Computed values

KMgCuS2 (P2/c), +1.5% shear strain between [001] and [010] by r²SCAN (remark: without LO-TO splitting) => highest Γ-point phonon frequency 415 cm-1
Ca<sub>6</sub>S<sub>5</sub>Te (C2/m, No. 12) by HSE (remark: without LO-TO splitting) => highest Γ-point phonon frequency 276 cm-1
MoPt2Au2 (P-3m1), +1% uniaxial strain along [1-100] by GGA-PBEsol (remark: without LO-TO splitting) => highest Γ-point phonon frequency 232 cm-1
M-yttrium tantalate (C2/c, No. 15), at 1.5 GPa by r²SCAN (remark: without LO-TO splitting) => highest Γ-point phonon frequency 825 cm-1; vs lab value: YTaO4 (C2/c) at ambient pressure: highest zone-centre phonon 825 cm⁻¹ (powder, Raman at room temperature)
Zn<sub>3</sub>CdSe<sub>3</sub>Te (P3m1, No. 156) by GGA-PBEsol (remark: without LO-TO splitting) => highest Γ-point phonon frequency 222 cm-1
Mo<sub>3</sub>S<sub>2</sub>SeTe<sub>3</sub> (Cm, No. 8) by PET-OMAD-S+D3(BJ) (machine-learned potential) (remark: without LO-TO splitting) => highest Γ-point phonon frequency 405 cm-1
Li<sub>2</sub>Na<sub>2</sub>SSe (P4mm, No. 99) by PET-OMat-S (machine-learned potential) (remark: without LO-TO splitting) => highest Γ-point phonon frequency 413 cm-1
LaAuGa6 (P4/mmm), +2% biaxial strain in the (100) plane, other dimensions held by HSE (remark: without LO-TO splitting) => highest Γ-point phonon frequency 238 cm-1
strontium oxide (P6<sub>3</sub>/mmc, No. 194), on the lattice of BaO by GGA-PBEsol (remark: without LO-TO splitting) => highest Γ-point phonon frequency 258 cm-1; vs lab value: unstrained SrO (Fm-3m): highest zone-centre phonon 227 cm⁻¹ (infrared dielectric response)
scandium aluminate (P2<sub>1</sub>/m, No. 11) by MACE-MPA-0 (machine-learned potential) (remark: without LO-TO splitting) => highest Γ-point phonon frequency 743 cm-1
K2CoF2Br2 (C2/m), +2% biaxial strain in the (001) plane by HSE (remark: without LO-TO splitting) => highest Γ-point phonon frequency 458 cm-1
CeRbS<sub>2</sub> (R-3m, No. 166), -1.2% uniaxial strain along [1-100] by r²SCAN (remark: without LO-TO splitting) => highest Γ-point phonon frequency 248 cm-1
Hf2ZrS6 (Cm) by GGA-PBEsol (remark: without LO-TO splitting) => highest Γ-point phonon frequency 401 cm-1
AlB<sub>3</sub>P<sub>2</sub>Sb<sub>2</sub> (Cmm2, No. 35) by r²SCAN (remark: without LO-TO splitting) => highest Γ-point phonon frequency 632 cm-1
Al<sub>4</sub>PdSi (P4/mmm, No. 123) by r²SCAN (remark: doubtful; without LO-TO splitting) => highest Γ-point phonon frequency 335 cm-1
ScLiC (F-43m, No. 216) by PET-OMAD-S+D3(BJ) (machine-learned potential) (remark: without LO-TO splitting) => highest Γ-point phonon frequency 504 cm-1
LaTiPt2Ga (I-4m2) by GGA-PBEsol (remark: without LO-TO splitting) => highest Γ-point phonon frequency 244 cm-1
SnNa<sub>2</sub>TeO<sub>6</sub> (R3, No. 146), +2% uniaxial strain along [0001] by GGA-PBEsol (remark: without LO-TO splitting) => highest Γ-point phonon frequency 648 cm-1
Co<sub>2</sub>Ta (Cmmm, No. 65) by GGA-PBEsol (remark: without LO-TO splitting) => highest Γ-point phonon frequency 285 cm-1
Pb<sub>2</sub>HfGeO<sub>8</sub> (Cmm2, No. 35) by r²SCAN (remark: without LO-TO splitting) => highest Γ-point phonon frequency 754 cm-1
AgHS (Aem2), +0.75% biaxial strain in the (100) plane by PET-OMat-S+D3(BJ) (machine-learned potential) (remark: without LO-TO splitting) => highest Γ-point phonon frequency 2375 cm-1
Tl<sub>2</sub>PdF<sub>6</sub> (Fm-3m, No. 225), -1.5% uniaxial strain along [110] by GGA-PBEsol (remark: without LO-TO splitting) => highest Γ-point phonon frequency 586 cm-1
MgSe<sub>2</sub> (Pnnm, No. 58) by r²SCAN (remark: without LO-TO splitting) => highest Γ-point phonon frequency 279 cm-1
Pt<sub>2</sub>BaBAs (I4mm, No. 107) by GGA-PBEsol (remark: without LO-TO splitting) => highest Γ-point phonon frequency 428 cm-1